cubic MgCo8Al7 (Pm-3m) was studied in revTPSS, where its E_form equals -0.49 eV per atom.
La5O2NS4 (C2/m) was studied in DFT-HSE06, where its calculated E_g^dir equals 2.76 eV and its calculated energy gap including spin-orbit interaction equals 2.27 eV.
Within r²SCAN+rVV10, orthorhombic LiMg2Al9Sb8Te4(201) surface (I222) is found to have a surface energy per unit area of 0.65 J/m2.
Within DFT-HSE06, Ag3TaTe4 (P-43m) is found to have a calculated E_gap of 1.94 eV.
Within DFT-r2SCAN, rhombohedral Y4HfN5 (R-3m) is found to have a volumetric mass density of 7.20 g/cm3, a decomposition energy (negative if stable) of 42 meV atom⁻¹, an atomization energy per atom of 6.62 eV per atom and a density of states at the Fermi level of 0.12 per eV per atom.
Within DFT-r2SCAN, tetragonal BaSr2AgCdS3F3 (P-4m2) is found to have a volume per atom of 20.8 Å³ per atom.
Within a hydrogen-like model (on r²SCAN+rVV10's band mass), interstitial H in SrAg2SiSe4 (I222) (remark: a hydrogen-like estimate) is found to have an acceptor energy level E_A measured from the top of the valence band of 0.03 eV and a deepest defect transition level, from the nearer of the VBM and CBM of 0.03 eV.
Experiment gives Si (Fd-3m) a surface energy of 1.23 J/m² ({111} implied). hexagonal diamond Si (P63/mmc) was studied in DFT-r2SCAN, where its weighted surface energy γ̄ (Wulff shape) equals 1.48 J/m2, its area fraction of the dominant facet family in the Wulff shape equals 22 %, its flatness of the Wulff polyhedron equals 1, its Wulff shape elongation equals 1.19, its Wulff crystal sphericity equals 0.98 and its 5 nm particle formation energy equals 0.243 eV per atom.
BeZrTa2N4 (P2/m) was studied in DFT-r2SCAN, where its bulk modulus K equals 253 GPa.
Within HSE06+D3, tetragonal LiCu2SbS4 (I-42m) is found to have a volume per atom of 19.2 Å³ per atom.
LiSr2Nb5O10 (Cmc21) was studied in a fit to the RPA's screening (on r²SCAN's bands), where its inverse screening length equals 1.37 Å⁻¹.
In the lab, Pb2YSbO6 (C2/c) shows a volume of 14.33 Å³/atom (300 K, diffraction). Within DFT-r2SCAN, monoclinic Pb2YSbO6 (C2) is found to have a volume per atom of 14.5 Å³ per atom.